InSbTe3, 2D sheet, constrained to the BiSbTe3 lattice | DFT (PBE) | mean distance to the closest neighbouring atom: 3.013 Å | vertical distance between the top and bottom atoms: 7.146 Å | average In-site bond length (6 nearest neighbors): 3.084 Å
cubic strontium hafnate, at 5 GPa | SevenNet-l3i5 (machine-learned potential) | cell volume per atom: 13.8 Å³/atom
Li2NiCuO4 (I-4m2, #119) | PET-OMat-S (machine-learned potential) | shear modulus (VRH average): 76.98 GPa | Hill-averaged Young's modulus: 190.5 GPa | stiffness matrix element C11: 246.8 GPa | stiffness matrix element C12: 92.19 GPa | stiffness matrix element C13: 66.60 GPa | stiffness matrix element C33: 169.6 GPa
MgZnSe2 (R-3m, #166), uniaxial [0001] strain of +2%, laterally clamped | PET-OMat-S (machine-learned potential) (remark: without LO-TO splitting) | highest optical phonon frequency at Γ: 247 1/cm
PdTi3Ge2Si2 (Pm) | MACE-MPA-0 (machine-learned potential) | incompressibility: 104 GPa
nitratine (sodium nitrate), [0001], [11-20] shear strain component = +2.25% | PET-OMAD-S+D3(BJ) (machine-learned potential) | E_strain: 0.332 meV per atom | stress in shear: 0.398 GPa
NiVMoO7 (P-1, #2) | PBE+U | maximum site-projected spin moment: 1.830 μ_B
Zr3MoSi4 (Pm, #6) | PET-OMat-S (machine-learned potential) | ΔE_f: -0.73 eV atom⁻¹
TaMoCo4 (P-6m2) | DFT (PBEsol) | cell volume per atom: 11.9 Å³/atom
MnO (R-3m) | DFT-LDA | theoretical bandgap energy: 0.67 eV; vs experiment: MnO (Fm-3m): band gap 3.6 eV
LaYLu2O6 (R32, #155), at 8 GPa | r2SCAN meta-GGA | hole eff. mass (directional harmonic avg.): 0.968 mₑ
Mn3Ni (Pm-3m) | SCAN (remark: doubtful) | near-Fermi-level density of states (DOS, window half-width ≈ 0.2 eV): 1.118 states/eV per atom | average electron speed at the Fermi level: 3.066 10⁵ m/s
In2Al2S5O (C2), +1% uniaxial strain along [100] | DFT (PBEsol) | a-axis lattice constant: 10.84 Å | b-axis length: 6.092 Å | lattice constant c: 6.423 Å | mass density: 4.288 g/cm3 | mean distance to the closest neighbouring atom: 2.252 Å | shortest Al nearest-neighbour distance: 2.042 Å
Ru3Ni5Ge2Si2 (P3m1, #156), +1.6% (0001) biaxial strain, out-of-plane dimension fixed | r2SCAN meta-GGA | near-Fermi-level density of states (DOS, window half-width ≈ 0.4 eV): 0.607 states/eV per atom
CoFe (P-6m2, #187), biaxially strained by -0.5% in the (0001) plane | SevenNet-l3i5 (machine-learned potential) (remark: without LO-TO splitting) | highest optical phonon frequency at Γ: 288 1/cm
Sr2NbVO7 (Cmc21) | PBE+U | net magnetic moment μ: 0.00 μB per atom